Calculated properties

CoCd2O4 (#74)
functional: r²SCAN+U
maximum on-site magnetic moment: 1.03 Bohr magnetons
spontaneous magnetization: 0.00 T
energy by which FM order is favored over the best competing order: -4 meV per magnetic atom

KCd2InCl6 (Fm-3m)
functional: r²SCAN+rVV10
mean atomic volume: 27.4 Å3/atom

Li2S (#62)
functional: hybrid DFT (HSE06)
mean atomic volume: 14.2 Å3/atom
expt.: Li2S (Fm-3m): volume 15.62 Å³/atom (diffraction)

Cs2GeCl6 (#225)
functional: hybrid DFT (HSE06)
computed minimum direct energy gap: 3.46 eV